DFT results

RbLiS (space group P4/nmm, No. 129) by r2SCAN → volume 23.6 Å³/atom; vs experiment: volume 23.67 Å³/atom (diffraction)
NaNiAsH (space group P-6m2, No. 187) by r2SCAN → volume 12.7 Å³/atom
BaTe2O6 (space group P312, No. 149) by r²SCAN+rVV10 → volume 16.6 Å³/atom
NdPdTl (space group P-62m, No. 189) by r2SCAN → volume 23.6 Å³/atom; vs experiment: volume 22.92 Å³/atom (diffraction)
RbAuH2 (space group I4/mcm, No. 140) by r2SCAN → volume 19.5 Å³/atom
SrMgBiH (space group P3m1, No. 156) by r2SCAN → volume 24.8 Å³/atom
Ca3Zn3Te2O12 (space group Ia-3d) by r2SCAN → volume 12.4 Å³/atom; vs experiment: volume 12.60 Å³/atom (diffraction)
B1 ScAs by r²SCAN+rVV10 → volume 20.3 Å³/atom; vs experiment: volume 20.39 Å³/atom (diffraction)
CsPt4Si4 (space group I4/m, No. 87) by r²SCAN+rVV10 → volume 18.6 Å³/atom
LiMgOs2Si2 (space group P4mm) by r2SCAN → volume 16.5 Å³/atom
Pd4Cu3In (space group Im-3m, No. 229) by r2SCAN → volume 14.3 Å³/atom
Rb2Ga12Se13 (space group Amm2, No. 38) by r²SCAN+rVV10 → volume 26.4 Å³/atom
Y4SiSb2Br (space group Pmmm, No. 47) by r2SCAN → volume 28.3 Å³/atom
LiSr2Be(B2O5)(BO3) (space group P21/c, No. 14) by r2SCAN → volume 11.4 Å³/atom; vs experiment: volume 11.46 Å³/atom (293 K, diffraction)
Na2SrSbH (space group P4/mbm, No. 127) by r²SCAN+rVV10 → volume 23.9 Å³/atom
KNi2CoO6 (space group P-31m, No. 162) by r²SCAN+U → volume 12.9 Å³/atom